{"formula": "In₃GaAs₄", "sg": "P2/m", "xc": "r²SCAN", "atomic volume [A^3/atom]": 22.3}
{"formula": "NiSi2", "sg": "Fm-3m", "case": "+3.6% biaxial strain in the (111) plane", "xc": "r2SCAN+rVV10", "atomic volume [A^3/atom]": 13.6, "experiment": "unstrained NiSi2 (Fm-3m): volume = 13.17 Å³/atom (diffraction)"}
{"formula": "AgAu₅", "sg": "Cmmm", "case": "+0.5% [010] uniaxial strain", "xc": "r²SCAN", "atomic volume [A^3/atom]": 17.5}
{"formula": "InSc₂CdN", "sg": "P4/mmm", "xc": "N12", "atomic volume [A^3/atom]": 17.8}